PBEsol gives monoclinic CoSb₂ (P2₁/c) (under uniaxial strain of +1.2% in the [100] direction) a length of lattice vector a of 6.516 angstrom, a unit-cell edge length b of 6.310 angstrom, a c of 6.488 angstrom, a density of 8.520 g/cm³, a mean NN distance of 2.505 angstrom and a smallest first-neighbour distance of cobalt of 2.481 angstrom. In the lab, CoSb2 (P21/c) shows a = 6.508, b = 6.388, c = 6.543 Å (powder, on the paper's own axes). In the lab, unstrained CoSb2 (arsenopyrite, P21/c) shows a density of 8.37 g/cm³ (298 K).
CHGNet 0.3.0 (machine-learned potential) gives rhombohedral Bi (R3̄m) (remark: doubtful: it relaxed to a cell whose proportions differ from the given one's by over 8%) an atomic volume of 35.3 A^3/atom. Experiment gives it a volume of 35.39 Å³/atom (diffraction).
PBE+U gives TlNiPO₄ (C2/c) a maximum atom-resolved spin moment of 1.790 μB.
PBE+D3(BJ) gives Sn₄Se₅S₃ (Cm) (under uniaxial strain of +1.5% in the [001] direction) (remark: doubtful) a m_h* (harmonic average over directions) of 1.041 m₀.
PBEsol predicts that B2 MgLa (Pm3̄m) has a density of 4.539 g/cm³, a mean NN distance of 3.385 angstrom, a length of lattice vector a of 3.908 angstrom and a ⟨d⟩ from the La site to its 8 NNs of 3.385 angstrom. Experimentally, it has a = 3.973 Å (CsCl type).
optB88-vdW predicts that CrB₂ (P6₃/mmc) (pressure: 8 GPa) has a density of states within about 0.4 eV of the Fermi energy of 0.357 states/eV per atom.
GW (G0W0 from PBE) gives 2H delafossite CuGaO₂ (biaxial ε_∥ = -1.5%, (0001) plane) a computed bandgap of 1.90 eV. Measurements on unstrained CuGaO2 (phase not stated) find an optical gap of 3.6 eV (direct absorption edge, at F and L points).
EAM (force field) predicts that Fe₂PtPdNi₄ (Pmmm) (biaxial ε_∥ = +1%, (001) plane) has an atomic volume of 12.0 A^3/atom.
PBEsol gives RbLiAu2 (P4/mmm) a density of states within about 0.2 eV of the Fermi energy of 0.208 states/eV per atom.
PBEsol gives CoCuAl (F-43m) (+1% biaxial strain in the (111) plane) a computed bandgap of 0.00 eV.
PBEsol gives rock-salt YSb (pressure: 3 GPa) a length of lattice vector a of 6.032 angstrom, a density of 6.375 g/cm³, a mean NN distance of 3.016 angstrom, a smallest first-neighbour distance of yttrium of 3.016 angstrom, a longest Y bond length in the first coordination shell of 3.016 angstrom and a volumetric strain of -4.157 %. When YSb (NaCl type, Fm-3m) at ambient pressure is measured, a = 6.165 Å. When YSb (cubic, Fm-3m) at ambient pressure is measured, the density is 5.97 g/cm³.
PBE+U predicts that PbCaVO₄ (I4mm) has a density of states within about 0.2 eV of the Fermi energy of 0.173 states/eV per atom, a DOS spin polarization near E_F of 92.66 % and a maximum atom-resolved spin moment of 1.152 μB.
PBEsol gives cubic perovskite YAlO₃ a ΔH_f of -3.34 eV per atom. Experiment gives YAlO3 (perovskite, Pnma) a formation enthalpy of -1813.4 kJ/mol, or -3.7589 eV/atom (298 K).
LDA gives Zr₂InC MAX phase (P6₃/mmc) an atomic volume of 17.6 A^3/atom.
vdW-DF predicts that monoclinic YNbO₄ (under uniaxial strain of +2.25% in the [001] direction) (remark: doubtful: this method may have relaxed the cell to another structure than the given one) has a m_h* (harmonic average over directions) of 2.019 m₀, an E_strained − E_unstrained of 0.222 meV/atom and a σ_uniaxial (tensile > 0) of 0.890 GPa.
GW (G0W0 from LDA) predicts that wurtzite GaAs (P63mc) has a computed bandgap of 0.95 eV. In experiments on GaAs (zincblende, F-43m), the band gap is 1.42 eV (300 K, spectroscopic ellipsometry).